DFT results

Crystal, Symmetry, Method, Remark, Result, experiment
Ag5CsTe3, "P42/mnm, No. 136", vdW-DF2, -, lattice constant a 15.397 Å; lattice constant c 4.872 Å, "a = 14.67, c = 4.6 Å"
B2BaCuO5, "C2, No. 5", HSEsol, -, lattice constant a 6.416 Å; lattice constant b 9.083 Å; lattice constant c 3.986 Å; cell angle β 96.21 degrees, "a = 6.485, b = 9.165, c = 3.971 Å (on the paper's own axes)"
inverse Heusler Fe2CoSi, F-43m, RPBE, -, lattice constant a 5.647 Å, "a = 5.64 Å (polycrystal, 295 K, powder X-ray diffraction)"
CdCl2-type cobalt chloride, -, HSE06+D3, D3 may have made this false, lattice constant a 3.538 Å; lattice constant c 17.036 Å, "a = 3.553, c = 17.39 Å (CdCl2 type)"
"cobalt(II,III) oxide", "Fd-3m, No. 227", r2SCAN0, -, lattice constant a 8.033 Å, a = 8.07 Å (spinel)
demicheleite-(I) (bismuth sulfoiodide), -, r2SCAN-L, -, lattice constant a 8.747 Å; lattice constant b 4.199 Å; lattice constant c 10.659 Å, "a = 8.513, b = 4.176, c = 10.262 Å (powder X-ray diffraction, on the paper's own axes)"
PtPb, P63/mmc, BEEF-vdW, -, lattice constant a 4.446 Å; lattice constant c 5.616 Å, "a = 4.26, c = 5.47 Å (powder X-ray diffraction)"
orthorhombic Sb2Se3, Pnma, B3LYP, -, lattice constant a 14.204 Å; lattice constant b 4.051 Å; lattice constant c 12.209 Å, "a = 11.68 Å (300 K, on the paper's own axes)"
galena (lead sulfide), "Fm-3m, No. 225", r2SCAN+D3, -, lattice constant a 5.940 Å, a = 5.95 Å (rock salt)
Co2MnGe, Fm-3m, optB86b-vdW, -, lattice constant a 5.689 Å, a = 5.74 Å (L2_1 Heusler)
LaB4, P4/mbm, hybrid DFT (HSE06), -, lattice constant a 7.294 Å; lattice constant c 4.163 Å, "a = 7.3, c = 4.17 Å (ThB4 type)"
BBi3O9Te, "P63, No. 173", optB88-vdW, -, lattice constant a 8.879 Å; lattice constant c 5.822 Å, "a = 8.751, c = 5.898 Å (293 K, diffraction)"
B2 AlPd, "Pm-3m, No. 221", r2SCAN+rVV10, -, lattice constant a 3.044 Å, "a = 3.036 Å (CsCl type, high-temperature form)"
beta-germanium nitride, -, DFT-PBEsol, -, lattice constant a 8.057 Å; lattice constant c 3.084 Å, "a = 8.038, c = 3.074 Å (powder)"
Ru2MnGe, Fm-3m, OFR2, -, lattice constant a 5.937 Å, "a = 5.985 Å (L21, 298 K)"
potassium chloride, -, SCAN, -, lattice constant a 6.246 Å, "a = 6.28 Å (298 K, x-ray diffraction)"